Simulation summary

At the GGA-PBE level, HfV2Ni9 (space group R-3m) shows a mean atomic volume of 11.8 Å3/atom.
At the PET-OMat-S (machine-learned potential) level, Fe2PtNi9 (space group Cmmm) (remark: without LO-TO splitting) shows a top zone-centre optical mode of 271 1/cm.
According to RPBE, cubic barium zirconate has a mean atomic volume of 15.5 Å3/atom. As measured, BaZrO3 (Pm-3m) has a volume of 14.73 Å³/atom (diffraction).
At the revTPSS level, Hf2Au (space group I4/mmm) (under uniaxial strain of -0.75% in the [100] direction) shows a DOS within ~0.2 eV of E_F of 0.350 states/eV per atom, a mean carrier speed at the Fermi energy of 5.070 10⁵ m/s, a ΔE vs. the undeformed cell of 0.497 meV per atom and a σ (uniaxial, tension positive) of -1.119 GPa.
At the GGA-PBEsol level, Ru2CuAl (space group Pmn21) (+4.5% (001) biaxial strain) shows a unit cell dimension a of 4.518 Å, a cell parameter along the b axis of 4.758 Å, a unit-cell edge length c of 5.116 Å, a ρ of 8.837 g cm⁻³, a mean NN distance of 2.547 Å and a shortest Cu–neighbor distance in the first coordination shell of 2.544 Å.
According to GGA-PBE, Ca3Ag3P2Sb (space group P-6) has a ρ of 5.291 g cm⁻³, a mean NN distance of 2.822 Å, a unit cell dimension a of 7.257 Å, a unit-cell edge length c of 4.319 Å and an average distance from the Sb site to its 9 nearest neighbors of 3.055 Å.
At the GGA-PBE level, Al4TeSeP2 (space group Fmm2) shows a DOS within ~0.2 eV of E_F of 0.304 states/eV per atom.
At the GGA-PBE level, AlBN2 (space group Cm) (+1% biaxial strain in the (001) plane, other dimensions held) shows a static dielectric constant of 11.2.